{"compound": "monoclinic GaAl3B2P6", "space_group": "C2, No. 5", "system": "Te_P (next to 2 Al and 2 B), site fraction 1/18", "method": "HSE", "calculated largest Eg near the Fermi energy [eV]": 1.244, "calculated E_gap (HOMO-LUMO) [eV]": 0.000}
{"compound": "tetragonal Sc5AgS8", "space_group": "I-4m2, No. 119", "system": "Se_S (next to 4 Sc), site fraction 1/16", "method": "BEEF-vdW", "calculated largest Eg near the Fermi energy [eV]": 1.543, "calculated E_gap (HOMO-LUMO) [eV]": 1.543}
{"compound": "BeZn7Te8", "space_group": "Amm2", "system": "Ga substituting for Zn (site 2 of 4), 1 in 14", "method": "HSE", "calculated largest Eg near the Fermi energy [eV]": 1.117, "calculated E_gap (HOMO-LUMO) [eV]": 0.000}
{"compound": "Sr2InSbO6", "space_group": "P21/c", "system": "Y substituting for Sr, 25% Y", "method": "r²SCAN", "calculated largest Eg near the Fermi energy [eV]": 2.419, "calculated E_gap (HOMO-LUMO) [eV]": 0.000, "measured": "Sr2InSbO6 (P21/c): optical gap 4.0 eV (roughly, leaving aside a weak absorption at lower energies, at room temperature, by diffuse reflectance, on a powder)"}